Cr2OTeBr2 (space group Pmmn), under 1 GPa / PBEsol+DMFT / largest screened d-shell local moment in the paramagnetic phase: 3.975 μ_B / maximum instantaneous local moment of a d shell: 4.096 μ_B
germanium(II) selenide (space group P6_3/mmc) / MS2 / density of states within about 0.2 eV of the Fermi energy: 0.138 states/eV per atom
In2GaBAs4 (space group I-42m) / DFT-PBEsol / atomic volume: 22.5 Å³ per atom
Mg2Sc2Pd3Pt9 (space group Cm), Cm chemical order, 33% hetero-pairs / BEEF-vdW (remark: doubtful: it includes the strain energy of another functional's geometry) / ΔE relative to the I4/mmm configuration: 5.046 meV atom⁻¹
γ-tellurium(IV) oxide, [010]–[100] shear strain: +4.5% / DFT (LDA) / hole eff. mass (directional harmonic avg.): 3.624 m0
C6H18SSi2 (space group C2/c), at 2 GPa / HSE06+D3 / length of lattice vector a: 17.82 angstrom / lattice parameter b: 5.309 angstrom / unit cell dimension c: 10.95 angstrom / calculated density: 1.272 g/cm3 / mean nearest-neighbour (NN) spacing: 1.185 angstrom / shortest center-to-vertex distance in the H coordination polyhedron: 1.088 angstrom
CoPt2Cu2Al (space group Fmm2), at 12 GPa / DFT (LDA) / total magnetic moment per atom: 0.13 μB per atom
HgInAsS (space group R3m) / SOGGA / min. optical phonon freq. at Γ (imag. as negative): 27.28 cm^-1
PbGe3O8 (space group C2/m), lattice fixed to that of SnGe3O8 / DFT-r2SCAN / hole eff. mass (directional harmonic avg.): 1.386 m0
lithium orthothiostannate (space group I-42m) / TASK (remark: doubtful) / hole eff. mass (directional harmonic avg.): 0.933 m0
Sc6WO12 (space group R-3), (0001)-plane biaxial strain: -1.2% / DFT-PBEsol / hole eff. mass (directional harmonic avg.): 1.141 m0 / strain energy per atom: 3.592 meV atom⁻¹ / average in-plane normal stress (+ tensile, − compressive): -4.014 GPa
double perovskite MgLa2GeO6, (0001)-plane biaxial strain: -1% / HSE06+BSE (remark: doubtful) / binding energy of the first direct exciton: 0.586 eV / EX (lowest bright state): 5.683 eV / refractive index at 589 nm including excitonic effects: 2.131
C18H4Cl4N4S4 (space group P-1) / r²SCAN+D3(BJ) / length of lattice vector a: 6.091 angstrom / lattice parameter b: 7.632 angstrom / unit cell dimension c: 10.29 angstrom / calculated density: 1.976 g/cm3 / mean nearest-neighbour (NN) spacing: 1.370 angstrom; vs lab value: a = 6.1, b = 7.63, c = 10.25 Å (single crystal, single-crystal X-ray diffraction, on the paper's own axes)
BaAl2HfO6 (space group R32) / DFT-PBEsol / hole eff. mass (directional harmonic avg.): 1.041 m0
Zn3S2Se (space group P-4m2) / DFT-HSE06 / E_onset (α = 10 μm⁻¹): 4.171 eV / R(589 nm): 17.65 % / index of refraction at 589 nm: 2.449 / absorption index k at 589 nm: 0.000 / index of refraction at 193 nm: 3.490 / absorption index k at 193 nm: 1.155
PtNi2CuAl4 (space group P4mm) / MACE-MPA-0 (machine-learned potential) / min. optical phonon freq. at Γ (imag. as negative): 65.22 cm^-1
lanthanum lutetium oxide (space group P3m1), under uniaxial strain of +1.5% in the [11-20] direction / PET-OMAD-S (machine-learned potential) (remark: doubtful: it relaxed to a cell whose proportions differ from the given one's by over 8%) / strain energy per atom: 2.683 meV atom⁻¹ / uniaxial stress (tension positive): 4.186 GPa
La2YIn3S6 (space group C2/m) / DFT-r2SCAN / K0: 43 GPa
CrPd3Rh5 (space group Imm2) / DFT-r2SCAN (remark: doubtful) / density of states within about 0.2 eV of the Fermi energy: 1.087 states/eV per atom / electron spin polarization in an energy window around EF: -8.89 % / largest local magnetic moment (spin contribution): 3.038 μ_B
Cd4SeS3 (space group Cmmm) / DFT-PBEsol / atomic volume: 20.4 Å³ per atom
barium metatitanate (space group Amm2), [001]–[010] shear strain: +3.6% / GLLB-SC (remark: doubtful) / hole eff. mass (directional harmonic avg.): 1.512 m0
Sr2Ti3O8 (space group C2/m) / DFT-PBEsol / formation energy: -3.21 eV per atom
Cd3HgSe4 (space group Pm), (100)-plane biaxial strain: -2.4% / Stillinger-Weber (force field) / atomic volume: 26.9 Å³ per atom
RbRuO3 (space group R-3m) / MACE-MPA-0 (machine-learned potential) / atomic volume: 16.1 Å³ per atom